DFT (PBEsol) predicts that orthorhombic Cu2Nb (Immm, #71) (in the unit cell of NbNi2) has a minimum optical phonon frequency ω_min at the Γ point (imaginary modes negative) of 169.8 cm^-1.

DFT (PBEsol) gives tetragonal HgRbCsO2 (I4mm, #107) a hole eff. mass (directional harmonic avg.) of 1.709 m_e, a G_VRH of 10.28 GPa, an E_Hill of 27.23 GPa, a second-order elastic constant C11 of 31.90 GPa and a second-order elastic constant C12 of 15.98 GPa.

GW (G₀W₀@PBEsol) predicts that monoclinic SnCu4SiS6 (Cm, #8) (ε_biax = -1.2% in the (001) plane) has a calculated band gap of 0.94 eV. Measurements on unstrained Cu2Sn0.5Si0.5S3 (alloy, Cc) find a band gap of 1.4 eV.

DFT (PBEsol) gives Mg2Sb3As (C2) (remark: doubtful) a static dielectric constant ε_0 of 23.0.